{"compound": "L21 AlCo2Ta", "method": "mBEEF", "density of states within about 0.4 eV of the Fermi level [states/eV per atom]": 0.223, "spin polarisation near the Fermi level [%]": 95.02, "largest spin moment on one atom [μB]": 1.163, "expt.": "ordered moment 0.75 μB (for Co)"}
{"compound": "MnFe3Al4", "space_group": "P4/mmm", "system": "Ni substituting for Fe (site 2 of 2), 1 in 12", "method": "BEEF-vdW", "remark": "doubtful: it includes the strain energy of another functional's geometry", "substitution energy [eV]": -0.8}
{"compound": "In2Ni2La6SbS13", "space_group": "P3, no. 143", "method": "r2SCAN+rVV10", "remark": "not the ground state", "largest spin moment on one atom [μB]": 1.410}
{"compound": "TiNiCu2", "system": "(001) film, about 10 Å thick ({001} on the underlying tetragonal axes), with Co for the outermost Cu", "method": "r²SCAN", "work function [eV]": 4.2}
{"compound": "ordered Ge0.8Si0.2", "space_group": "Cm, no. 8", "method": "HSE06", "calculated widest gap near the Fermi level [eV]": 0.973, "calculated gap between filled and empty levels [eV]": 0.973, "expt.": "Ge0.8Si0.2 (diamond, random alloy, Fd-3m): band gap 0.85 eV (300 K)"}
{"compound": "Sn2VS4Se2", "space_group": "C2/m, no. 12", "system": "two-dimensional (2D) nanosheet, 2-layer slab", "method": "HSE06+D3(BJ)", "remark": "doubtful: this k-mesh is coarse for a metal", "ionization potential [eV]": 6.5}
{"compound": "ordered In0.75Ga0.25As0.625Sb0.375", "space_group": "Cm, no. 8", "system": "P substituting for Sb (site 2 of 3), 1-in-6 replacement", "method": "LDA", "remark": "doubtful: it includes the strain energy of another functional's geometry", "substitution energy [eV]": 0.0}
{"compound": "monoclinic NbCeO4 (010) surface", "system": "film 5.6 angstroms in thickness", "method": "r²SCAN", "ionization potential [eV]": 4.2}
{"compound": "Sc2PdCu2", "space_group": "P4/mbm", "method": "r2SCAN+rVV10", "formation energy [eV per atom]": -0.4}
{"compound": "Nb5Ir4Pd", "space_group": "P4/mmm", "system": "(101) surface, 8.4 Å film", "method": "r²SCAN", "surface energy [J/m²]": 2.7}
{"compound": "Ca8Mg2Rh", "space_group": "C2/m", "system": "(001) surface, 20.1 Å film", "method": "PET-MAD-S 1.6 (machine-learned potential)", "surface energy [J/m²]": 0.5}
{"compound": "Y2La2Ge2O (100) surface", "space_group": "I4/mmm, no. 139", "system": "film 4.5 angstroms in thickness", "method": "r2SCAN+D3(BJ)-ATM", "work function [eV]": 3.0}
{"compound": "YLi3As2", "system": "(10-10) slab, ~11 Å thick, indexed on the ordered crystal's axes, outermost Li replaced by Ag", "method": "PBEsol", "remark": "doubtful: the gap is so narrow that the bands may be crossed or inverted", "calculated smallest direct gap [eV]": 0.171}
{"compound": "MgGeP2", "space_group": "I-42d, no. 122", "system": "Pd substituting for Ge, 1-in-10 replacement", "method": "HSE06", "calculated widest gap near the Fermi level [eV]": 0.722, "calculated gap between filled and empty levels [eV]": 0.000, "expt.": "undoped MgGeP2 (sphalerite, F-43m): band gap 2.0 eV"}
{"compound": "NiPd", "system": "(11-20) slab, thickness of about 8 Å, with substitution of the outermost Pd by Fe", "method": "GAM", "net magnetic moment [μB per atom]": 1.0}
{"compound": "cubic TiSrO3", "system": "Er substituting for Sr, 1-in-8 replacement", "method": "r²SCAN", "remark": "doubtful: the cell's symmetry or starting geometry may have kept it from a lower structure", "calculated widest gap near the Fermi level [eV]": 2.415, "expt.": "undoped TiSrO3 (Pm-3m): band gap 3.2 eV (powder, photoelectrochemical photocurrent spectrum)"}